Calculated properties

1. La2O2Se (P-3m1), +2% uniaxial strain along [0001]: PBEsol (remark: doubtful) m_e* 0.80 m_e
2. ZB InP, -1% uniaxial strain along [111]: RPBE m_e* 0.04 m_e [observed: unstrained InP (cubic, F-43m): electron mass = 0.08 m_e]
3. Sr2TiSnO6 (P4mm), +2.25% biaxial strain in the (001) plane, other dimensions held: LDA (remark: doubtful) m_e* 0.66 m_e
4. cubic BaTiO3 (Pm-3m): PBE m_e* 0.61 m_e [observed: BaTiO3 (phase not stated): electron mass = 10 m_e (smallest effective mass, slightly oxygen-deficient)]
5. Mg4SnSiO8 (F-43m): PBEsol m_e* 0.31 m_e
6. Y2GeSiO7 (Cm): PBE m_e* 0.49 m_e
7. pre-perovskite PbTiO3: PBE m_e* 1.11 m_e
8. Ca6GaN5 (P63/mcm): PBEsol+D3 m_e* 0.37 m_e
9. LiYHfZrO6 (I-4): RPBE m_e* 1.26 m_e
10. ZrGeSi2O8 (C2): PBEsol (remark: doubtful) m_e* 0.68 m_e
11. Sr2AlNbO6 (I4/m): revTPSS m_e* 0.88 m_e
12. HfZr2S6 (P-3m1): r2SCAN+D3(BJ) m_e* 0.68 m_e
13. ordered AlP0.75As0.25 (Amm2), +2.4% uniaxial strain along [010]: LDA (remark: doubtful) m_e* 0.33 m_e
14. Rb2AgInF6 (Fm-3m), on the lattice of Cs2AgInF6: PBEsol m_e* 0.45 m_e
15. ScZnAlO4 (R3m), -1% biaxial strain in the (0001) plane: PBEsol m_e* 0.40 m_e
16. MgZn2S3 (Pmn21), on the lattice of MgCd2S3: LAK m_e* 0.22 m_e
17. CsLuScCAs (P42mc): PBEsol m_e* 2.13 m_e
18. ordered Sn0.25Ge0.75O2 (Immm), +1.6% uniaxial strain along [010], other dimensions held: PBE+D3(BJ) m_e* 0.19 m_e
19. InGaP2 (P-4m2): MS2 m_e* 0.11 m_e [observed: InGaP2 (alloy, F-43m): electron mass = 0.092 m_e (film, optically detected cyclotron resonance)]
20. anti-Ruddlesden-Popper Ca4P2O, +0.75% biaxial strain in the (110) plane: PBE m_e* 0.28 m_e
21. Ga5ScN6 (R3), on the lattice of Ga5AlN6: r2SCAN m_e* 0.24 m_e
22. 2H-CuScO2 (P63/mmc): PBE m_e* 1.07 m_e
23. In2Al2P3As (R3m), -3.6% biaxial strain in the (0001) plane: RPBE m_e* 0.28 m_e
24. ordered Sn0.2Si0.8C (P3m1): GLLB-SC m_e* 0.35 m_e
25. γ-CuI (F-43m): RPBE+U m_e* 0.20 m_e [observed: electron mass = 0.33 m_e (from emission band temperature shift, exciton-electron collision emission)]
26. W2SSeTe2 (P3m1), -1.5% biaxial strain in the (0001) plane: LDA m_e* 0.47 m_e
27. MgO (Fm-3m), +2.4% biaxial strain in the (001) plane: PBEsol m_e* 0.33 m_e
28. Pb3Zr2TiO9 (Amm2): r2SCAN (remark: doubtful) m_e* 2.01 m_e
29. BePdF6 (R-3): revPBE (remark: doubtful) m_e* 3.54 m_e
30. Mg2Sc2AlGaO8 (Pm), +0.8% uniaxial strain along [100]: LDA (remark: doubtful: the differences between the cells may be largely numerical noise or rounding) m_e* 0.46 m_e
31. Sn3ICl5, atomically thin sheet: PBEsol m_e* 0.38 m_e
32. YScInN3 (P3m1): r2SCAN m_e* 0.49 m_e